Computed values

crystal	space group	system	method	remark	computed energy band gap [eV]	measured
PdRuFe4	Cmmm, orthorhombic	1:1 superlattice	DFT (PBE)	-	0.00	-
PbSb2Te4	-	ultrathin sheet, bilayer, 0° twist, Te over deeper-lying Te	HSEsol	-	0.61	-
OsAsP	P2/m	1 + 1 superlattice	DFT (PBEsol)	-	0.60	-
ZrTiO4	P21212, orthorhombic	-	GW (G0W0 from PBE)	-	4.35	ZrTiO4 (alloy, Pbcn): band gap = 3.65 eV (diffuse reflectance at room temperature)
V2TaTiC4	P2/m, monoclinic	1:1 superlattice	LAK	-	0.00	-
AlGaNP	Pm	2 + 2 superlattice	HSE06 hybrid DFT	doubtful: the step to a band edge, which was taken from another method's bands, may not hold here	0.00	-
Be2YNbGe2	P-3m1	-	DFT (PBE)	-	0.00	-
Bi2Se3	-	ultrathin sheet, bilayer, 0° twist, Se atop Bi	PBE+D4	-	0.61	-